DFT results

wurtzite GeSi [P6<sub>3</sub>mc, #186] | MACE-MPA-0 (machine-learned potential) | volume per atom 21.9 Å³/atom
Ga2PAs [Cm], -3% biaxial strain in the (100) plane, other dimensions held | HSE06@PBE | theoretical band gap 1.64 eV [lab value: unstrained Ga2PAs (alloy, F-43m): band gap 2.0 eV (300 K)]
Co<sub>2</sub>Mo<sub>2</sub>NiSi<sub>4</sub> [P3m1, #156], +3% biaxial strain in the (0001) plane | PBE (remark: doubtful: the k-mesh, or the interpolation on it, may be too coarse) | near-Fermi-level density of states (DOS, window half-width ≈ 0.2 eV) 0.653 states/eV per atom
CrNbN2 [P4/mmm] | PW91 | net spin moment 0.58 μ_B/atom
FeGaO2Cl2, sheet | rSCAN (remark: doubtful) | CBM depth below vacuum 5.92 eV
C<sub>7</sub>NbTa<sub>6</sub> [Immm, #71], -1% biaxial strain in the (010) plane | r²SCAN | lattice parameter a 3.122 angstrom | unit cell dimension b 4.483 angstrom | cell length c 21.88 angstrom | crystal density 13.69 g/cm³ | average distance from each atom to its closest neighbor 2.205 angstrom | distance from tantalum to the closest atom in its first coordination shell 2.197 angstrom
N<sub>4</sub>Si<sub>2</sub>Zr [R3m, #160], +2.4% biaxial strain in the (0001) plane | GFN1-xTB (tight binding) (remark: doubtful: it relaxed to a cell whose proportions differ from the given one's by over 8%) | theoretical smallest direct gap 1.159 eV
GeLi<sub>3</sub> [Fm-3m, #225] | r²SCAN | elastic stiffness constant C<sub>44</sub> 45.75 GPa | Hill-averaged Poisson ratio 0.211
AlAsIn<sub>2</sub>P<sub>2</sub> [P3m1, #156] | SevenNet-0 (machine-learned potential) | lowest zone-center optical phonon frequency (negative if imaginary) 41.62 cm^-1
MgMnOSe [Pm] | PBEsol | net spin moment 0.00 μ_B/atom
B<sub>4</sub>CoFeNi<sub>2</sub> [Pm, #6] | SevenNet-l3i5 (machine-learned potential) (remark: without LO-TO splitting) | ω<sub>max</sub>(Γ) 676 cm^-1
MoReS<sub>8</sub>W<sub>2</sub> [P3m1, #156] | GFN1-xTB (tight binding) (remark: doubtful: it relaxed to a cell whose proportions differ from the given one's by over 8%; without LO-TO splitting) | ω<sub>max</sub>(Γ) 442 cm^-1